First-principles data

Calculations on monoclinic Ag2MgGeS4 (space group Pc) (temperature: 300) with r2SCAN yield a r2SCAN Boltzmann-transport lattice thermal conductivity κ_l along the best-conducting direction at 300 K of 0.66 W/m-K, a κ_L (avg., isotopically pure, 300 K, r2SCAN-BTE) of 0.60 W/m-K, a proportion of heat-carrying phonon scattering due to four-phonon interactions in an r2SCAN BTE calculation at 300 K of 25.4 %, a phonon mean free path at which the normalized cumulative κ_L reaches 0.5 (BTE with r2SCAN, T = 300 K) of 18.6 nm, a κ_L along a at 300 K (BTE, r2SCAN) of 0.59 W/m-K and a κ_L along b at 300 K (r2SCAN, phonon BTE) of 0.55 W/m-K.

With r2SCAN, we obtain for tetragonal Pd5AlP (space group P4/mmm) an E_f of -0.7 eV atom⁻¹.

With r2SCAN, we obtain for hexagonal YMn6Sn6 (space group P6/mmm) (remark: the magnetic order is undecided) a site magnetic moment (max.) of 3.73 Bohr magnetons, a saturation magnetisation μ_0M_s of 0.95 T, a Fermi-level spin polarization magnitude of 39 % and an energy advantage of parallel spin alignment over the best alternative arrangement of 0.0 meV per magnetic atom. Measurements on YMn6Sn6 (P6/mmm) find an ordered moment of 2.15 μB (for Mn, roughly, at 2 K, by neutron diffraction).

With r2SCAN, we obtain for orthorhombic Ti4V3Mn5(013) surface (space group Amm2) a surface energy per unit area of 2.2 J/m2.

Calculations on monoclinic Rb2TeSe4 (space group C2/m) with r2SCAN+rVV10 yield a K_0 of 21 GPa.

Calculations on monoclinic HfTe3 (space group P2_1/m) with optB86b-vdW yield a mass per unit volume of 8.11 g/cc, a ΔE vs. competing phases of -7 meV/atom and a DOS(E_F) of 0.33 per eV per atom.

Calculations on beta-CaB4O7 (temperature: 300) with HSE06 yield a lattice thermal conductivity along the c axis at 300 K (BTE, HSE06) of 10.23 W/m-K.

With r2SCAN, we obtain for orthorhombic Ti2Ge3Si (space group C222_1) a mass per unit volume of 6.16 g/cc, a ΔE vs. competing phases of 77 meV/atom, a cohesive energy per atom of 4.69 eV atom⁻¹ and a DOS(E_F) of 0.35 per eV per atom.

With r2SCAN+rVV10, we obtain for CuAlTeS (space group Cc) a κ_L along a at 300 K (BTE, r2SCAN) of 7.35 W/m-K, a κ_L along b at 300 K (r2SCAN, phonon BTE) of 6.75 W/m-K, a c-axis lattice thermal conductivity at 300 K from the Boltzmann transport equation with r2SCAN of 8.31 W/m-K, a phonon mean free path at which the normalized cumulative κ_L reaches 0.5 (BTE with r2SCAN, T = 300 K) of 188.7 nm, a κ_L (avg., isotopically pure, 300 K, r2SCAN-BTE) of 7.68 W/m-K and a proportion of heat-carrying phonon scattering due to four-phonon interactions in an r2SCAN BTE calculation at 300 K of 10.9 %.

Calculations on hexagonal ThCoSn (space group P-62m) with r2SCAN, from the optical spectrum yield an intraband plasma energy ħω_p of 2.12 eV.

Calculations on trigonal Ge2Te3 (space group P-31m) with r2SCAN yield an average volume per atom of 31 Å³/atom.

With r2SCAN, we obtain for monoclinic BaCe(PO4)2 (space group C2/m) a computed E_gap of 1.8 eV.